[vdW-DF-cx] L10 IrNb: unit cell dimension a = 2.845 Å, lattice constant c = 3.862 Å; vs measured: a = 2.85, c = 3.861 Å (diffraction)
[vdW-DF2] cubic dimagnesium germanide: longitudinal acoustic velocity (vL) = 5.69 km s⁻¹, shear sound velocity = 3.61 km s⁻¹, ΘD = 417 K; vs measured: Debye temperature 492 K (from elastic constants measured by sound velocities at 80-300 K)
[HSEsol] rock-salt PbTe (Fm-3m): static dielectric constant ε0 = 438.0; vs measured: static permittivity 412 (300 K, bulk)
[PBEsol-1/2] Bi3O4Cl (No. 15), at the r2SCAN geometry: calculated minimum direct band gap = 3.69 eV
[rVV10] Pb3Bi2S6 (Cmcm): E_f = -0.52 eV per atom
[vdW-DF2] rock-salt titanium(III) nitride (remark: the same as without the splitting, since it is a metal in vdW-DF2): NAC-corrected ω_max at Γ = 459 cm^-1
[r²SCAN+rVV10] NiAs-type SnPt (No. 194): E_f = -0.62 eV per atom; vs measured: formation enthalpy -117.2 kJ/mol (298 K, direct calorimetry)
[DFT-HSE06] double perovskite barium gadolinium niobate (No. 87): static dielectric constant ε0 = 50.3; vs measured: static permittivity 40 (Hakki-Coleman resonator)
[B3LYP] strontium diazide (No. 70): static dielectric constant ε0 = 6.6; vs measured: static permittivity 8.3
[r²SCANh] lanthanum oxytelluride (No. 139), at the r2SCAN geometry: calculated band-gap energy = 2.97 eV
[r²SCAN with its own U and V] tetragonal AuCsBr3 perovskite, using the r2SCAN-rVV10 relaxed structure: calculated band-gap energy = 0.13 eV; vs measured: optical gap 1.6 eV (distorted perovskite, optical reflectivity)
[r²SCANh] Sc5Sn3 (P63/mcm): net magnetic moment μ = 0.00 μ_B/atom
[BLYP] titanite-type CaSi2O5 (No. 15): bulk modulus = 155 GPa; vs measured: bulk modulus 178.2 GPa (titanite structure, A2/a, isothermal, high-pressure phase, K' fixed at 4, high-pressure X-ray diffraction)
[HSEsol] vanadium trichloride (No. 148): E_f = -1.69 eV per atom; vs measured: formation enthalpy -143 kcal/mol (298 K)
[revPBE] VRu2Ge (No. 225): E_f = -0.34 eV per atom
[HISS] WCeO4Cl (No. 7), geometry: r2SCAN+U: calculated minimum direct band gap = 4.07 eV